Computed values

Formula & Space group & experiment & Theory & V/N [Å³ per atom] \\
\hline
TiNb2WMoTc2 & Pnma & - & r2SCAN meta-GGA & 15.9 \\
Bi₁₈Ti₁₂La₄K & #65 & - & r²SCAN+rVV10 & 25.9 \\
strontium metaborate (SrB₂O₄) & #60 & volume 12.26 Å³/atom (293 K, diffraction) & r²SCAN+rVV10 & 12.1 \\
titanium(IV) nitride (Ti₃N₄) & #221 & - & r2SCAN meta-GGA & 10.1 \\
PtSc₇Sb₃Te₃ & #146 & - & r2SCAN meta-GGA & 25.0 \\
Cu₂Sr₃Ge₃ & #63 & - & r2SCAN meta-GGA & 24.6 \\
RuCo₂Ta & #123 & - & r2SCAN meta-GGA & 13.1 \\
MoW₄ & #139 & - & r2SCAN meta-GGA & 15.9 \\
Mo₃P₄O₁₄ & #2 & - & r2SCAN meta-GGA & 12.9 \\
lanthanum oxychloride (LaOCl) & #166 & LaOCl (P4/nmm): volume 19.47 Å³/atom (293 K, diffraction) & r2SCAN meta-GGA & 23.5 \\
AlAg₄Pd₅ & #65 & - & r2SCAN meta-GGA & 15.7 \\
Hf2Zr6C7 & P4332 & - & r2SCAN meta-GGA & 13.8 \\
LiMg2ZnInO5 & Cm & - & r2SCAN meta-GGA & 9.9 \\
TaTiLaO₆ & #149 & - & r2SCAN meta-GGA & 13.5 \\
In₂Pd & #221 & - & r2SCAN meta-GGA & 21.4 \\
V₂Zr₁₈O₄₁ & #2 & - & r²SCAN+U & 11.6 \\